DFT results

formula & symmetry & system & functional & remark & calculated energy band gap [eV] & measured \\
\hline
LaTiAl2O6 & I-42m & - & DFT (PBEsol) & - & 0.00 & - \\
Ge2As2Te5 & P-3m1 & - & DFT (LDA) & doubtful: the k-points may have missed a band edge, or a crossing of bands & 0.32 & - \\
Pb2ZrSnO6 & P4/mmm & at 4 GPa & DFT (LDA) & - & 2.40 & - \\
RhCo3 & P-6m2 & - & revPBE & - & 0.00 & - \\
defect chalcopyrite HgGa2Se4 & - & - & DFT (LDA) & - & 0.91 & band gap = 1.95 eV \\
Mo3CrS4Se4 & P3m1 & -0.8% uniaxial strain along [11-20] & rVV10 & - & 0.00 & - \\
Mg4Al6O12S & I-43m & on the lattice of Cd4Al6O12S & PBE0@PBE & - & 5.00 & - \\
Sn2GeSiO8 & Cmmm & -1.5% biaxial strain in the (010) plane, other dimensions held & PBE0@PBE & - & 4.49 & - \\
GeSiCSn & Pmn2_1 & -1.5% uniaxial strain along [100] & DFT (LDA) & - & 0.00 & - \\
Sr2RuFeO6 & P4/mmm & +1.5% uniaxial strain along [110] & HSEsol & - & 0.00 & - \\
AuGaBr4 & - & 2D sheet & hybrid DFT (HSE06) & - & 1.77 & - \\
wurtzite GeC & P6_3mc & - & hybrid DFT (HSE06) & - & 3.26 & - \\
CaMg2Bi2 & P-3m1 & +3% uniaxial strain along [0001] & GW (G₀W₀@PBE) & - & 1.04 & - \\
GaP & R-3m & -1.5% biaxial strain in the (0001) plane & HSE06@PBE & - & 1.25 & GaP (F-43m): band gap = 2.25 eV (p-type) \\
Cd2HgS3 & Imm2 & -2.25% biaxial strain in the (001) plane & HSE06@PBE & - & 1.42 & - \\
CdHgS2 & P-4m2 & - & B3LYP & - & 1.43 & - \\
TiPd2Mg & P4/mmm & - & DFT (PBE) & - & 0.00 & - \\
CoAgCu & Imm2 & at 9 GPa & DFT (PBEsol) & - & 0.00 & - \\
TaFe3 & Fm-3m & - & DFT (r2SCAN) & - & 0.00 & - \\
HfNb2 & Fd-3m & - & DFT (PBEsol) & - & 0.00 & - \\
Cu3PAs & P-6m2 & at 4 GPa & DFT (PBE) & - & 0.00 & - \\
ferroelectric LiTaO3 & R3c & -1.2% biaxial strain in the (0001) plane & GLLB-SC & - & 6.31 & unstrained LiTaO3 (R3c): band gap = 4.7 eV \\
Ca2BrI3 & P3m1 & - & DFT (LDA) & - & 3.44 & - \\
InGaAlAs3 & Imm2 & - & HSE06@PBE & - & 1.21 & - \\